First-principles data

crystal, symmetry, system, measured, method, result
CsNi2Se2, Cmmm, "double counting: fixed, kelvin: 600", "CsNi2Se2 (I4/mmm): band gap = 0 eV (metallic, no gap)", "PBEsol+DMFT at 600 K with a fixed double counting, paramagnetic", PM-state E_gap (DMFT) 0.0 eV; DMFT quasiparticle mass enhancement m*/mb 1.9; Sommerfeld coefficient γ per formula unit from DMFT 27.5 mJ/(mol K²); largest long-lived local moment along one axis in paramagnetic DMFT 0.3 Bohr magnetons; maximum root-mean-square z component of the instantaneous local moment in DMFT 1.07 Bohr magnetons
Mn2Co3Ge, P63/mmc, -, -, PBE, D_calc 8.17 g cm⁻³; E_compound − E_competing phases 140 meV/atom; cohesive energy Ec 4.45 eV per atom; total DOS at the Fermi energy 0.94 per eV per atom
Pb3O2S, I4/mmm, -, -, r2SCAN, ΔHf -0.94 eV per atom
Sc3CoNi2Sb3, I-4m2, -, -, r2SCAN, magnetic moment 0.06 μB/atom
geikielite (MgTiO3), R-3, (10-14) face, -, r2SCAN, surface energy σ 1.16 J/m^2
HfFe4Si3, R-3m, -, -, PBE, ΔHf -0.48 eV per atom
Ce2Mg3Al7C8, P3m1, -, -, r2SCAN, magnetic moment 0.05 μB/atom
Na2RuF6, P-31m, -, -, r2SCAN, magnetic moment 0.00 μB/atom
Li2ZnSi4, I-4, -, -, HSE06, theoretical direct band gap 1.34 eV
Rb3Lu2InO6, C2/m, -, -, HSE06, magnetic moment 0.00 μB/atom
EuGeTaO6, P312, -, -, the free ion's multiplets, effective magnetic moment of the free f ion at 300 K 3.1 Bohr magnetons
Gd6Hg2N, P4/mmm, -, -, r2SCAN, ΔHf -0.61 eV per atom
BaCN2, I4/mcm, -, BaCN2 (phase not stated): formation enthalpy = -63.6 kcal/mol (298 K), the RPA on formation and cohesion (on r2SCAN's orbitals), RPA energy of formation ΔEf -0.84 eV per atom; RPA atomization energy per atom 5.45 eV per atom
K2Te5, Cmcm, -, -, r2SCAN+rVV10, ΔHf -0.62 eV per atom
CsBa2BrCl4, I4/mcm, -, -, HSE06, theoretical direct band gap 6.08 eV
NiPt6Cu, Fm-3m, -, -, r2SCAN, max. atomic moment 0.99 Bohr magnetons; saturation magnetization 0.15 T; abs(P(EF)) 20 %; energetic preference for ferromagnetism over the lowest-lying alternative ordering 2 meV per magnetic atom
MgI2, I-42d, no spin, "MgI2 (P-3m1): cohesive energy = 180 kcal/mol; MgI2 (hexagonal, P-3m1): density = 4.43 g/cm³", r2SCAN, D_calc 3.58 g cm⁻³; cohesive energy Ec 2.59 eV per atom
Cu2MgS2, P-3m1, -, -, HSEsol, mean atomic volume 15.2 Å3/atom
Co2Ni2Zn, I4/mmm, -, -, r2SCAN, magnetic moment 0.00 μB/atom
Li5PdSb2, Pn-3m, -, -, r2SCAN, magnetic moment 0.00 μB/atom
Tl2MgMnO6, R-3, -, -, r2SCAN, D_calc 8.68 g cm⁻³; E_compound − E_competing phases 36 meV/atom; cohesive energy Ec 4.20 eV per atom
La2SnOS4, Pbam, -, -, r2SCAN, D_calc 5.42 g cm⁻³; cohesive energy Ec 5.24 eV per atom
Ba3WO6, P21/c, -, -, r2SCAN, D_calc 6.77 g cm⁻³; cohesive energy Ec 6.03 eV per atom
Ag2PtCl6, P-31m, -, -, r2SCAN, magnetic moment 0.00 μB/atom
rock-salt CsF, Fm-3m, -, "density = 4.64 g/cm³ (single crystal), cohesive energy = 711 kJ/mol (heats of formation)", r2SCAN, D_calc 4.64 g cm⁻³; cohesive energy Ec 3.64 eV per atom
Ba2SrNb2O8, P21/m, -, -, r2SCAN, D_calc 5.15 g cm⁻³; cohesive energy Ec 6.34 eV per atom
CsAuHg, Imm2, -, -, PBE, mean atomic volume 34.4 Å3/atom
Li2CoCl4, Cmmm, -, "Li2CoCl4 (low temperature orthorhombic, Cmmm): ordered moment = 2.19 μB (for Co, 3.5 K, neutron powder diffraction)", PBE, max. atomic moment 2.51 Bohr magnetons; saturation magnetization 0.00 T; energetic preference for ferromagnetism over the lowest-lying alternative ordering -3 meV per magnetic atom
TlY2O3Cl3, P-3m1, -, -, HSE06, theoretical direct band gap 2.33 eV
CaTc2, P63/mmc, -, -, r2SCAN, shear modulus G 22 GPa; Young's modulus E 64 GPa
PbSiSe3, P21/c, -, -, DD-RSH-CAM with spin-orbit coupling, theoretical DD-RSH-CAM minimum direct gap minus fundamental gap 0.02 eV
MgP4, C2/c, -, -, r2SCAN, r2SCAN high-frequency relative permittivity 9.15